Formula & Space group & System & Functional & Atomic volume [A^3/atom] & experiment \\
\hline
AuBr7Te & #2 & - & r²SCAN+D4 & 34.5 & - \\
Eu3PbSe4 & #47 & - & r²SCAN+rVV10 & 28.6 & - \\
1T-HfTe2 & P-3m1 & - & r²SCAN+rVV10 & 30.9 & - \\
AlH4K & #216 & - & HSE06 hybrid DFT & 17.8 & AlH4K (I41/a): volume = 15.62 Å³/atom (diffraction) \\
Cr2O6Si & #136 & - & r2SCAN meta-GGA & 8.8 & - \\
ScAg2Al & Fm-3m & - & r2SCAN meta-GGA & 17.6 & volume = 17.68 Å³/atom (diffraction) \\
Si9U10 & #12 & - & r2SCAN meta-GGA & 18.3 & - \\
Pt5SrTe & #123 & - & r2SCAN meta-GGA & 19.0 & - \\
GeLiP & #186 & - & r2SCAN meta-GGA & 18.8 & - \\
PCl3 & Pnma & - & r²SCAN+D4 & 28.5 & - \\
O3PbRb2 & #63 & - & DFT (PBE) & 21.4 & O3PbRb2 (Cmc21): volume = 20.34 Å³/atom (diffraction) \\
LaPtSb & #216 & - & HSE06 hybrid DFT & 26.4 & - \\
BNaSe3 & #9 & no spin & r²SCAN+rVV10 & 22.5 & - \\
Cd2MgS3 & #44 & - & r²SCAN+rVV10 & 24.1 & - \\
Cl6CuLiRb2 & #225 & - & r²SCAN+rVV10 & 23.3 & - \\
Cs2Hg3Li2S5 & #8 & - & r2SCAN meta-GGA & 26.8 & - \\